DFT-r2SCAN run on tetragonal LaAuZn2In (I-4m2) finished: lattice parameter along the a axis = 4.399 angstrom, lattice parameter c = 11.07 angstrom, ρ = 9.017 g/cm3, mean nearest-neighbour distance = 2.720 angstrom, minimum interatomic distance = 2.441 angstrom
DFT-r2SCAN run on YNbAsO (P4/nmm) finished: lattice parameter along the a axis = 3.956 angstrom, lattice parameter c = 9.022 angstrom, ρ = 6.415 g/cm3, mean nearest-neighbour distance = 2.456 angstrom, minimum interatomic distance = 2.253 angstrom
DFT-PBEsol run on rhombohedral Cd6HgS3Te4 (R3m) finished: lattice parameter along the a axis = 4.387 angstrom, lattice parameter c = 75.43 angstrom
HSE06+D3 run on rhombohedral SrTl2O2 (R-3m) finished: lattice parameter along the a axis = 3.602 angstrom, lattice parameter c = 27.78 angstrom, ρ = 8.431 g/cm3, mean nearest-neighbour distance = 2.546 angstrom, average interlayer spacing = 9.261 angstrom
DFT-r2SCAN run on delafossite PdCoO2, Mn replacing Co, 1 in every 7 substituted finished: lattice parameter along the a axis = 2.833 angstrom, lattice parameter c = 17.88 angstrom, mean dopant–neighbour distance over the 6 closest atoms = 1.913 angstrom, relative change in volume per atom = 1.209 %
DFT-PBEsol run on orthorhombic Fe4PtPd3 (Cmmm) finished: lattice parameter along the a axis = 5.346 angstrom, lattice parameter b = 7.410 angstrom, lattice parameter c = 5.349 angstrom
DFT-r2SCAN run on orthorhombic ZrPdGe (Pnma) finished: lattice parameter along the a axis = 6.713 angstrom, lattice parameter b = 3.960 angstrom, lattice parameter c = 7.735 angstrom; vs experiment: a = 6.677, b = 3.954, c = 7.702 Å (quoted from experiment, on the paper's own axes)
DFT-r2SCAN run on orthorhombic Ag2CdSiS2Se2 (Fmm2), I replacing S, 1 in every 8 substituted finished: lattice parameter along the a axis = 8.146 angstrom, lattice parameter b = 8.313 angstrom, lattice parameter c = 11.73 angstrom, mean dopant–nearest-neighbour distance = 2.675 angstrom, relative change in volume per atom = 3.659 %
DFT-HSE06 run on hexagonal YZn3N3 (P63/mmc) finished: lattice parameter along the a axis = 3.402 angstrom, lattice parameter c = 17.26 angstrom
DFT-r2SCAN run on cubic PdBiS (P213), I replacing S, 1 in every 8 substituted finished: lattice parameter along the a axis = 6.421 angstrom, mean dopant–neighbour distance over the 4 closest atoms = 2.815 angstrom, relative change in volume per atom = 3.482 %
DFT-r2SCAN run on Sn2Si3 (I-4m2) finished: lattice parameter along the a axis = 4.161 angstrom, lattice parameter c = 29.64 angstrom
DFT-r2SCAN run on monoclinic tungsten diarsenide (WAs2) (C2/m) finished: lattice parameter along the a axis = 9.075 angstrom, lattice parameter b = 3.349 angstrom, lattice parameter c = 7.710 angstrom; vs experiment: a = 9.085, b = 3.318, c = 7.69 Å (powder, X-ray diffraction, on the paper's own axes)
DFT-r2SCAN run on tetragonal CoAgCu6 (P4/mmm) finished: lattice parameter along the a axis = 3.671 angstrom, lattice parameter c = 7.263 angstrom
DFT-r2SCAN run on orthorhombic antimony sesquioxide (Pccn) finished: lattice parameter along the a axis = 4.998 angstrom, lattice parameter b = 12.41 angstrom, lattice parameter c = 5.411 angstrom, ρ = 5.770 g/cm3, mean nearest-neighbour distance = 2.004 angstrom, minimum interatomic distance = 1.996 angstrom; vs experiment: a = 4.912, b = 12.47, c = 5.415 Å (beta, orthorhombic valentinite, 300 K, powder neutron diffraction, on the paper's own axes), density 5.8 g/cm³ (valentinite)
DFT-r2SCAN run on triclinic Zr3MoC2N2 (P1) finished: lattice parameter along the a axis = 3.238 angstrom, lattice parameter b = 5.588 angstrom, lattice parameter c = 5.608 angstrom
DFT-PBEsol run on SrZn2, (10-11)-oriented film, thickness: approx. 14 Å finished: lattice parameter along the a axis = 4.463 angstrom, lattice parameter b = 11.41 angstrom, mean nearest-neighbour distance = 2.782 angstrom, out-of-plane distance between the outermost atoms = 11.77 angstrom